Calculated properties

When C14H15ClN4O (P-1) is calculated with r2SCAN+rVV10, the mean atomic volume is 9.5 Å³/atom.
We ran r2SCAN+rVV10 on Rb4PaNp3S8 (R-3m) and found that its mean atomic volume is 28.1 Å³/atom.
When PbYInBr6 (P-31c) is calculated with r2SCAN+rVV10, the mean atomic volume is 36.6 Å³/atom.
We ran r2SCAN+rVV10 on CaMg2Bi2 (P-3m1) and found that its mean atomic volume is 29.7 Å³/atom. Experimentally, it has a volume of 29.76 Å³/atom (diffraction).
We ran r2SCAN+rVV10 on Tl2NpO2Cl4 (C2/m) and found that its mean atomic volume is 24.4 Å³/atom.
We ran r²SCAN on Sc2MgPd4Al (R-3m) and found that its mean atomic volume is 16.4 Å³/atom.
When BaSr3Al8 (P3m1) is calculated with r²SCAN, the mean atomic volume is 24.3 Å³/atom.
We ran r²SCAN on Mn2Fe2NiIrGa2 (P-4m2) and found that its mean atomic volume is 12.6 Å³/atom.
We ran r²SCAN on Sc2ZrZn9 (R-3m) and found that its mean atomic volume is 15.9 Å³/atom.
We ran r2SCAN+U on Bi2NiInO6 (Pc) and found that its mean atomic volume is 12.8 Å³/atom.
We ran r²SCAN on Y4CNS2 (P2/m) and found that its mean atomic volume is 18.3 Å³/atom.
When LaZnIn2 (Cmcm) is calculated with r²SCAN, the mean atomic volume is 24.8 Å³/atom.
When Cs4PbS3 (P21) is calculated with r2SCAN+rVV10, the mean atomic volume is 40.0 Å³/atom.
We ran r²SCAN on LaSc2Pd2 (I4/mmm) and found that its mean atomic volume is 23.2 Å³/atom.
We ran r²SCAN on V5P3N (P63/mcm) and found that its mean atomic volume is 11.4 Å³/atom.
We ran r²SCAN on Li5BrO6 (C2/m) and found that its mean atomic volume is 8.4 Å³/atom.